When Al5In3P2As2Sb4 [Cm] is calculated with GGA-PBEsol, the atomic volume is 27 Å³/atom.
When rhombohedral Al2 As1 P1 [R3m] ((0001) plane strained biaxially by -1.5%) is calculated with GGA-PBEsol, the atomic volume is 21 Å³/atom.
We ran MACE-MPA-0+D3(BJ) (machine-learned potential) on NaZnCO3F [P-6m2] (at 6 GPa) and found that its atomic volume is 11 Å³/atom.
We ran GGA-PBEsol on tetragonal Li2 Sc1 [I4/mmm] and found that its atomic volume is 20 Å³/atom.
We ran GGA-PBE on monoclinic Ba1 Hf1 O6 Sr1 Zr1 [P2/m] (under an applied pressure of 6 GPa) and found that its atomic volume is 14 Å³/atom.
When α-quartz-type FePO$_{4}$ is calculated with GGA-PBEsol (remark: not the ground state), the atomic volume is 14 Å³/atom. In experiments on it, the volume is 13.62 Å³/atom (173 K, diffraction).
When tetragonal Al1 P2 Sc1 [P4/mmm] is calculated with SevenNet-l3i5 (machine-learned potential), the atomic volume is 18 Å³/atom.
We ran GFN1-xTB (tight binding) on orthorhombic C1 N7 Ti8 [Cmmm] ((001) plane strained biaxially by +2%) and found that its atomic volume is 9 Å³/atom.